Calculated properties

Calculations on Co2GaGe in Fm-3m, #225 with PBEsol yield a lowest zone-centre optic mode frequency (negative when imaginary) of 188.1 cm^-1.
With HSE06, we obtain for BaCuBSe3 in C2/m, #12 (at 6 GPa) a theoretical lowest direct bandgap of 1.375 eV.
Calculations on lanthanum copper oxytelluride in P4/nmm, #129 (on the lattice of AcCuOTe) with r2SCAN yield a static dielectric constant κ of 25.1.
With SevenNet-0 (machine-learned potential), we obtain for ordered Hf0.5Ti0.5Fe2 in F-43m, #216 a polycrystalline P-wave velocity of 4.949 km/s, a S-wave velocity of the polycrystalline material of 2.398 km/s and a Debye characteristic temperature from elastic data of 335.5 K.
With r2SCAN, we obtain for TaIrRhNi in Pmmm, #47 (on the lattice of HfIrRhNi) a mean nearest-neighbor separation of 2.709 Å and a mean bond length between the Ta site and its 12 nearest neighbours of 2.732 Å.
Calculations on Sr2YAgSe4 in P2/m (at 4 GPa) with r2SCAN+D3(BJ) yield a mean electronic dielectric constant ε_∞ of 6.266 and a polarization-averaged long-wavelength refractive index of 2.503.
With HSE06+D3(BJ), we obtain for Al4Se4BrClI2 in P1, #1 a theoretical VBM–CBM gap of 2.84 eV.
With mBJ, we obtain for KFeO3 in R3, #146 a magnetization M of 0.00 Bohr magnetons per atom.
Calculations on SrAu2GaSn in Imm2, #44 with OFR2 yield a formation enthalpy of -0.56 eV/atom.
With HSE12, we obtain for La2NiC2 in I4/mmm (remark: without LO-TO splitting) an ω_max(Γ) of 697 cm^-1.
Calculations on In2PdClBr3 in Amm2, #38 with PBEsol yield a formation enthalpy of -0.63 eV/atom.
With WC, we obtain for Mg2Y2LuIn in P-3m1, #164 a density of states N(E) averaged over approximately E_F ± 0.4 eV of 0.802 states/eV per atom and a frequency of the highest optical mode at Γ in the computed cell of 243.6 cm^-1.
With r2SCAN, we obtain for La10CuAu in I4/mmm, #139 a density of states N(E) averaged over approximately E_F ± 0.4 eV of 1.367 states/eV per atom.
Calculations on Sr3Sn2O7 in Cmmm, #65 with r2SCAN yield an atomic volume of 14.5 A^3/atom. Experiment gives Sr3Sn2O7 (Cmcm) a volume of 14.12 Å³/atom (diffraction).
With HSE12, we obtain for Rb2LiScF6 in Fm-3m, #225 a theoretical VBM–CBM gap of 10.13 eV.
With SCAN+rVV10, we obtain for Hf2SnPtSe8 in P2/m, #10 (remark: doubtful: it includes the strain energy of another functional's geometry) a formation enthalpy of -0.86 eV/atom.
With MACE-MPA-0 (machine-learned potential), we obtain for CoAl7 in P2/m, #10 a lowest zone-centre optic mode frequency (negative when imaginary) of 53.85 cm^-1.
With r2SCAN, we obtain for ordered In0.5Ga0.5N in R-3m, #166 an atomic volume of 11.0 A^3/atom.
Calculations on CaZnAsN in P4/nmm, #129 with LDA yield a formation enthalpy of -0.53 eV/atom.
Calculations on In2Ga2AlP5 in Imm2, #44 with GW (G0W0 from HSE06) yield a theoretical lowest direct bandgap of 2.445 eV.
With r2SCAN, we obtain for ScGaAl3As5 in Imm2 a static dielectric constant κ of 11.6.
With PBEsol+SOC, we obtain for HfTaMn2 in P4/mmm, #123 a magnetization M of 0.11 Bohr magnetons per atom.
Calculations on Mg3Zn2CdCl6 in C2/m, #12 with HSE06 yield an average distance d_avg from Cd to the 12 nearest atoms of 4.023 Å and an average distance d_avg from Zn to the 12 nearest atoms of 4.048 Å.
With PBEsol, we obtain for Ca2PtZn in Amm2, #38 a Hill-averaged Poisson ratio of 0.299, a polycrystalline P-wave velocity of 3.633 km/s, a S-wave velocity of the polycrystalline material of 1.944 km/s and a Debye characteristic temperature from elastic data of 225.2 K.